Calculated properties

Within SevenNet-0 (machine-learned potential), Ti3V3Mo2WCo3 in Imm2 is found to have an average volume per atom of 14 Å³/atom. Within HSE06 hybrid DFT, ordered InAs0.4Sb0.6 in R3m is found to have a N(E) within ~0.2 eV of EF of 0.026 states/eV per atom. Within r2SCAN meta-GGA, MgZr2Au3 in P4/mmm (remark: doubtful) is found to have a c-axis unscreened plasma energy of 4.435 eV. Within DFT (PBEsol), CsZnAs in C2/m (remark: doubtful) is found to have an effective mass of electrons of 0.20 m0. ordered In0.75Al0.25Bi in R3m was studied in r2SCAN meta-GGA, where its N(E) within ~0.2 eV of EF equals 0.045 states/eV per atom. Within AM05, Zr4TiNb3Ge4 in I-42m is found to have an average volume per atom of 18 Å³/atom. Within DFT-LDA, InGa3P2Sb2 in R3m is found to have an incompressibility of 63 GPa. PbCdS2 in Amm2 was studied in rVV10, where its lowest zone-centre optic mode frequency (negative when imaginary) equals -41.34 cm^-1. CoMoCu in P4/nmm was studied in PET-OMat-S (machine-learned potential), where its Voigt–Reuss–Hill shear modulus equals 36.69 GPa, its Hill-averaged Young's modulus equals 103.4 GPa, its c11 equals 221.0 GPa, its c12 equals 212.3 GPa, its c13 equals 139.6 GPa and its c33 equals 273.6 GPa. Within PET-OMat-S (machine-learned potential), LiMnO2 in P2/c is found to have an average volume per atom of 10 Å³/atom. Measurements on LiMnO2 (Pmmn) find a volume of 9.24 Å³/atom (diffraction). HfSi2C3 in P3m1 was studied in DD-RSH-CAM, where its theoretical E_gap equals 1.9 eV. Within revTPSS, ordered LaSe0.75S0.25 in Pm-3m (same cell size and shape as Y4Se3S) is found to have a theoretical E_gap of 0.0 eV. Within evGW0@r2SCAN, Ca2MgSe3 in P-3m1 is found to have a theoretical lowest direct bandgap of 4.502 eV. Pt4Pd3Si in I4/mmm was studied in HSE06 hybrid DFT, where its N(E) within ~0.2 eV of EF equals 0.729 states/eV per atom. Within DFT (PBEsol), Sr2BiCl2 in I4/mmm is found to have a N(E) within ~0.2 eV of EF of 0.219 states/eV per atom. YLu3Sb2Te2 in Cm was studied in SevenNet-0 (machine-learned potential), where its lowest zone-centre optic mode frequency (negative when imaginary) equals 38.85 cm^-1.